Formula  Space group  System  Theory  Remark  Result  observed
triclinic ordered Sc3Hf0.5Zr0.5  P-1  2 + 2 superlattice  DFT-PBEsol  doubtful: the average over energy may be far from the value at the Fermi level itself, and can even change the other way  density of states within about 0.4 eV of the Fermi level 1.490 states/eV per atom  -
trigonal Au2In3  P-3m1  -  DFT-PBEsol  -  volume 22.6 Å³/atom  -
orthorhombic ordered LaYMgAl0.5Ga0.5  Pma2  2 + 2 superlattice  DFT-PBEsol  -  volume 26.1 Å³/atom  -
ε-Ag3Sn  Pmmn  -  DFT (LDA)  -  density of states within about 0.4 eV of the Fermi level 0.269 states/eV per atom  -
trigonal Ce2O3  P-3m1  -  OFR2  -  magnetic moment 0.40 μB/atom  -
inverse Heusler Fe2CoGe  -  -  DFT-r2SCAN  doubtful: two programs disagree under PBEsol  reflectance at 589 nm 59.38 %; extinction coefficient at 589 nm 3.730  -
cubic BaZrO3  Pm-3m  -  DFT-HSE06  doubtful: it includes the strain energy of another functional's geometry  formation energy -3.48 eV/atom  formation enthalpy = -1780 kJ/mol (298 K, Barin's thermochemical tables)
monoclinic SrAuSnPb  C2/m  2 + 2 superlattice  DFT-PBEsol  -  formation energy -0.50 eV/atom  -
trigonal ReWTe4  P-3m1  2 + 2 superlattice  r2SCAN+rVV10  -  magnetic moment 0.16 μB/atom  -
monoclinic GeSeS  P21/c  2 + 2 superlattice  HSE06+D3  -  theoretical band gap 2.74 eV  -
orthorhombic Ta2RhCu5  Amm2  -  vdW-DF  -  density of states within about 0.4 eV of the Fermi level 0.730 states/eV per atom  -
monoclinic ordered Hg0.5Zn0.5S  Cm  -  DFT-PBEsol  -  electron effective mass 0.07 m_e  -
monoclinic Ti4CrWAl2Ga2  P2/m  2 + 2 superlattice  DFT-PBEsol  -  volume 15.6 Å³/atom  -
tetragonal CeCuOS  P4/nmm  -  DFT-PBEsol  -  largest spin moment on one atom 0.854 μB; density of states within about 0.4 eV of the Fermi level 1.817 states/eV per atom; spin polarisation near the Fermi level 73.98 %  -
hexagonal Ba2Ag2BiSb  P-6m2  1 + 1 superlattice  PET-MAD-S 1.6 (machine-learned potential)  -  bulk modulus 38 GPa  -
tetragonal Mg2TaPd3  P4/mmm  -  DFT-r2SCAN  doubtful: the k-mesh, or the interpolation on it, may be too coarse  lattice constant a 2.924 Å; lattice constant c 11.04 Å  -